La2IrRh2Hg (C2/m) by DFT-PBEsol => cell volume per atom 19.5 A^3/atom
CdZnSi₂As₄ (#82) by DFT (r2SCAN) => cell volume per atom 22.7 A^3/atom
HfZr₂Ru₉C₃ (hafnium zirconium ruthenium carbide) (#164) by DFT-PBEsol => cell volume per atom 13.2 A^3/atom
intermetallic Zr₆FeSn₂ (#189) by GAM => cell volume per atom 21.5 A^3/atom
GeTe3 (P4/mmm) by SG4 => cell volume per atom 28.4 A^3/atom
BaCaF2 (R-3m) by SevenNet-0+D3(BJ) (machine-learned potential) (remark: doubtful: it relaxed to a cell whose proportions differ from the given one's by over 8%) => cell volume per atom 26.4 A^3/atom
AlGa₄As₃Sb₂ (#8) by DFT (r2SCAN) => cell volume per atom 25.2 A^3/atom
cobalt(II) tellurite (#62) by DFT-PBEsol (remark: not the ground state) => cell volume per atom 11.5 A^3/atom
güggenite (Cu₂MgO₃) by PET-OMat-S (machine-learned potential) => cell volume per atom 10.4 A^3/atom [experiment: volume 9.94 Å³/atom (diffraction)]
Al₃GaSe₆ (aluminum gallium selenide) (#8) by DFT (r2SCAN) => cell volume per atom 27.9 A^3/atom
Hf₃SnO₈ (hafnium tin oxide) (#3) by MACE-MPA-0 (machine-learned potential) => cell volume per atom 12.4 A^3/atom
MnFeCo4Pd2Ni8 (Fmmm) by MACE-MPA-0 (machine-learned potential) => cell volume per atom 11.7 A^3/atom
intermetallic Au₃ZnSn₃ (#148) by DFT (r2SCAN) => cell volume per atom 22.9 A^3/atom
Nb4Ni3Pt (Fmm2) by PET-OMat-S (machine-learned potential) => cell volume per atom 15.0 A^3/atom
Sr2Ta2O7 (C2/m) by hybrid DFT (HSE06) => cell volume per atom 17.8 A^3/atom [experiment: Sr2Ta2O7 (Cmc21): volume 13.84 Å³/atom (diffraction)]
intermetallic Y₂ScHf₃Ir₆ (#71) by MACE-MPA-0 (machine-learned potential) (remark: doubtful: it relaxed to a cell whose proportions differ from the given one's by over 8%) => cell volume per atom 18.5 A^3/atom
VCrFe5 (I4mm) by MACE-MPA-0 (machine-learned potential) => cell volume per atom 12.0 A^3/atom
Cu2GeS3 (Imm2) by MACE-MPA-0 (machine-learned potential) => cell volume per atom 18.7 A^3/atom
BiFeTi₃Sc₃Sb (#174) by PET-OMat-S (machine-learned potential) => cell volume per atom 20.2 A^3/atom
Na₃BrI₂ (#139) by hybrid DFT (HSE06) => cell volume per atom 31.8 A^3/atom
SmFeO3 (Pnma) by DFT-PBEsol => cell volume per atom 10.7 A^3/atom [experiment: volume 11.63 Å³/atom (diffraction)]
barium zirconium oxide (#140) by WC => cell volume per atom 14.6 A^3/atom [experiment: BaZrO3 (Pm-3m): volume 14.73 Å³/atom (diffraction)]
BaPdAgZn (R3m) by DFT (r2SCAN) => cell volume per atom 24.8 A^3/atom
Ba₂CdSb₂ (barium cadmium antimonide) (#36) by DFT (r2SCAN) => cell volume per atom 38.5 A^3/atom
YLa₂Sb₃O₈I₂ (#107) by DFT (r2SCAN) => cell volume per atom 18.5 A^3/atom
Hg₄CdS₂Te₃ (#8) by PET-MAD-S 1.6 (machine-learned potential) => cell volume per atom 31.6 A^3/atom
GaMoO4F (P4/nmm) by DFT-PBEsol => cell volume per atom 13.1 A^3/atom
Rb2PdI6 (Fm-3m) by DFT-PBEsol => cell volume per atom 37.4 A^3/atom [experiment: volume 38.87 Å³/atom (diffraction)]
intermetallic Ti₃Ni₂ (#123) by DFT-PBEsol => cell volume per atom 13.8 A^3/atom
Sc₃Mn₂PdGe₃ (scandium manganese palladium germanide) (#38) by DFT (r2SCAN) (remark: not the ground state; doubtful) => cell volume per atom 17.4 A^3/atom
Co₂Ag₂TeO₆ (#12) by MACE-MPA-0 (machine-learned potential) => cell volume per atom 14.9 A^3/atom
GdNiPd3In (R3m) by DFT-PBEsol => cell volume per atom 16.8 A^3/atom